ScZr2InC in P4/mmm / DFT-r2SCAN / plasma frequency: 3.58 eV / rms Fermi velocity: 4.49 ×10⁵ m/s / resistivity times mean free path: 17.3 ×10⁻¹⁶ Ω m² / lowest plasma frequency: 3.48 eV / highest plasma frequency: 3.77 eV / resistivity times mean free path along best axis: 15.4 ×10⁻¹⁶ Ω m²
MnPd12Sn3 in P4/mmm / DFT-r2SCAN / plasma frequency: 2.86 eV / rms Fermi velocity: 3.16 ×10⁵ m/s / resistivity times mean free path: 22.5 ×10⁻¹⁶ Ω m² / lowest plasma frequency: 2.47 eV / highest plasma frequency: 3.04 eV / resistivity times mean free path along best axis: 20.4 ×10⁻¹⁶ Ω m²
NbV4In in F-43m / DFT-r2SCAN / plasma frequency: 3.36 eV / rms Fermi velocity: 2.34 ×10⁵ m/s / resistivity times mean free path: 12.0 ×10⁻¹⁶ Ω m²
CaNi2As2 in P4/nmm / DFT-r2SCAN / plasma frequency: 3.91 eV / rms Fermi velocity: 4.10 ×10⁵ m/s / resistivity times mean free path: 14.8 ×10⁻¹⁶ Ω m² / lowest plasma frequency: 3.27 eV / highest plasma frequency: 4.20 eV / resistivity times mean free path along best axis: 12.7 ×10⁻¹⁶ Ω m² [lab value: CaNi2As2 (I4/mmm): plasma energy = 4.34 eV (single crystal, in the basal plane, 300 K, ab-plane reflectance)]